First-principles data

formula & space group & case & theory & result & expt. \\
\hline
Ti8NiCd3 & P4/mmm & - & r2SCAN+rVV10 & density of states N(E) averaged over approximately E_F ± 0.4 eV 0.743 states/eV per atom & - \\
hexagonal BaAs & P6_3/mmc & - & MACE-MPA-0 (machine-learned potential) & lowest optical-branch frequency at the BZ center (negative for an imaginary mode) -104.4 cm^-1 & - \\
orthorhombic Na2PdS2 & Cmc2_1 & - & DFT (r2SCAN) & mean atomic volume 20 A^3/atom & - \\
tetragonal BaCdAsF & P4/nmm & - & hybrid DFT (HSE06) & calculated minimum direct band gap 1.685 eV; harmonic mean of the directional hole effective masses 0.414 m_e & - \\
cubic CuMn2O4 & Fd-3m & ↑↑↓↓ spin order & AM05 & total magnetic moment per atom 0.0 Bohr magnetons per atom & - \\
cubic GdSn & Pm-3m & lattice parameters set to LaSn values & DFT-PBEsol & total magnetic moment per atom 3.6 Bohr magnetons per atom & - \\
trigonal CaB2O3F2 & P31m & lattice parameters set to SrB2O3F2 values & DD-RSH-CAM & calculated band gap 10.8 eV & - \\
triclinic C10H10Cl2ZnN6O2 & P-1 & lattice parameters set to C10H10Cl2HgN6O2 values & HSE06+D3 & mean nearest-neighbor separation 1.266 Å; average nearest-neighbor distance at the 6-coordinate Zn site 2.442 Å & - \\
CaC2-II & C2/c & - & DFT-PBEsol & ε(0) 9 & - \\
GeBi6Te10 & R-3m & - & rev-vdW-DF2 & formation energy from the elements -0.2 eV per atom & formation enthalpy -0.1907 eV/atom (powder, 298 K, EMF of concentration cells) \\
monoclinic AuBi2F8 & C2/m & - & WC & mean atomic volume 14 A^3/atom & - \\
trigonal Al6Te2Se3S & P3m1 & biaxial ε_∥ = -1%, (0001) plane & rev-vdW-DF2 & mean atomic volume 26 A^3/atom & - \\
orthorhombic PbH3Br & Cmc2_1 & at p = 7.5 GPa & HSE06+D3 & calculated minimum direct band gap 3.844 eV & - \\
tetragonal TaSiP & P4/nmm & - & DFT (LDA) & density of states N(E) averaged over approximately E_F ± 0.2 eV 0.245 states/eV per atom & - \\
MgHfZnCd & Cm & - & PET-OMAD-S (machine-learned potential) & bulk modulus 82 GPa & - \\
orthorhombic ZrSeTe & I2_12_12_1 & -0.5% uniaxial deformation along [010] & hybrid DFT (HSE06) & calculated minimum direct band gap 2.096 eV; median optical excitation energy 4.673 eV; ΔE vs. the undeformed cell 0.057 meV atom⁻¹; stress along the uniaxial loading direction (positive for tension) -0.067 GPa & - \\